First-principles data

SrCdO₂ (Fd3̄m) by HSE → calculated band gap 3.16 eV
K2NaAlH6 (Fm-3m) by r2SCAN+rVV10 → calculated band gap 3.06 eV
Ag₂ZnSnTeS₃ (Cm) by HSE → calculated band gap 0.90 eV
Ca2Te7O16 (C2) by HSE → calculated band gap 4.07 eV
Ga₄Hf₃Te₈ (R3̄m) by HSE → calculated band gap 0.00 eV
CsTlBa₂V₂O₈ (P2₁) by HSE → calculated band gap 5.01 eV
ZrCoB4 (Cmmm) by r²SCAN → calculated band gap 0.00 eV
Cd₂Ge₂Te₃Se (R3m) by DD-RSH-CAM with spin-orbit coupling → calculated band gap 1.26 eV
RuO₂F₂ (Cmce) by HSE06+D3 → calculated band gap 2.82 eV
HfGeTe₄ (Pmn2₁) by HSE → calculated band gap 0.87 eV [experiment: HfGeTe4 (Cmc21): optical gap 0.6 eV (assuming an indirect gap, at room temperature, from a Tauc plot of absorption)]
Si₈Sb₆As₈Te₉ (P312) by HSE → calculated band gap 0.87 eV
Ag₂Sc₃AsTe₄ (R3̄m) by HSE → calculated band gap 0.00 eV
LaSb₃Te₇Se₂ (R3m) by HSE → calculated band gap 0.45 eV
ScAlF6 (R-3) by DD-RSH-CAM → calculated band gap 14.83 eV
diamond-cubic Ge (Fd-3m) by HSE → calculated band gap 0.77 eV
Fe₃RuO₆ (R3) by HSE → calculated band gap 1.48 eV
ZnBe₂Te₃ (Cmc2₁) by r2SCAN+rVV10 → calculated band gap 2.29 eV
Ga₃Rh₅O₁₂ (C2/c) by r²SCAN → calculated band gap 0.48 eV
LiTaN₂ (R3̄m) by HSE → calculated band gap 2.09 eV
Sc₆WO₁₂ (R3̄) by r²SCAN → calculated band gap 3.46 eV
OsGe₂ (P4/mmm) by GGA-PBEsol → calculated band gap 0.00 eV
AgGa₂AsP₄ (I4̄2m) by HSE06+D3 → calculated band gap 1.46 eV
(SF₃)(BF₄) (P2₁2₁2₁) by HSE → calculated band gap 7.76 eV
Pt₃SnO₈ (Pm) by r²SCAN → calculated band gap 1.62 eV